First-principles data

At the r²SCAN level, chalcopyrite cadmium tin arsenide (biaxially strained by +1.5% in the (110) plane, cell otherwise fixed) shows a strain energy of 4.665 meV/atom and a ⟨σ∥⟩ (tension positive) of 1.831 GPa. According to GGA-PBEsol, CoAuO2 (R-3m) (remark: doubtful: the gap is so narrow that the bands may be crossed or inverted) has a calculated Eg of 0.03 eV. According to TM, B19 PtV has a volume per atom of 13.9 Å3/atom. In the lab, PtV (P4/mmm) shows a volume of 14.08 Å³/atom (diffraction). At the HISS level, Sr2PtAuGa12 (I4/mmm) (+3% biaxial strain in the (100) plane, other dimensions held) shows a calculated Eg of 0.00 eV. At the r²SCAN level, In4Ti5 (I4/mmm) shows an average DOS within approximately ±0.2 eV of the Fermi level of 0.629 states/eV per atom. According to MACE-MPA-0 (machine-learned potential), LuInO3 (R3c) has a K0 of 161 GPa. At the GGA-PBEsol level, SnCd2Se3S (Cm) (uniaxially strained by +1.2% along [001]) shows a calculated Eg^dir of 1.005 eV. According to HSE06@PBE, sodium antimony disulfide (C2/m) has a calculated Eg of 0.77 eV. Experiment gives NaSbS2 (monoclinic, C2/c) a band gap of 1.73 eV (powder, 300 K, UV-Vis diffuse reflectance). According to GGA-PBEsol, strontium hafnium sulfide (R-3) has a volume per atom of 24.5 Å3/atom. According to r²SCAN, Cd2Zn3STe4 (R3m) has a calculated Eg^dir of 0.595 eV. At the HSE level, Al2Pt3Ni2Nb (P3m1) (remark: doubtful: it includes the strain energy of another functional's geometry) shows a formation energy of -0.69 eV per atom. At the r²SCAN level, Co4FeHf (F-43m) shows a volume per atom of 12.6 Å3/atom.